Computed values

* Sr2TiSnO6 [No. 87]: DFT-PBE unit-cell edge length a 5.650 Å, c-axis length 8.105 Å
* AlOCl [Pmmn]: r²SCAN+D3(BJ) unit-cell edge length a 3.134 Å, unit-cell parameter b 3.610 Å, c-axis length 7.757 Å, crystal density 2.968 g/cm^3, mean nearest-neighbour distance 2.000 Å, average spacing between adjacent layers 7.757 Å [observed: a = 3.61, b = 3.62, c = 7.67 Å (diffraction, on the paper's own axes), density = 2.6 g/cm³ (powder, X-ray density, X-ray diffraction)]
* GeSi2 [No. 1], Co_Si defect (site 2 of 8), site fraction 1/16: DFT-PBE unit-cell edge length a 3.937 Å, unit-cell parameter b 6.421 Å, c-axis length 10.26 Å, average of the 4 shortest interatomic distances from the doping site 2.252 Å, relative change in volume per atom -1.436 %
* Al4TeSeS2, nanosheet: DFT-PBE unit-cell edge length a 3.772 Å, unit-cell parameter b 6.490 Å, mean nearest-neighbour distance 2.397 Å, thickness excluding van der Waals radii 5.169 Å, average bond length from Al to its 4 closest atoms 2.491 Å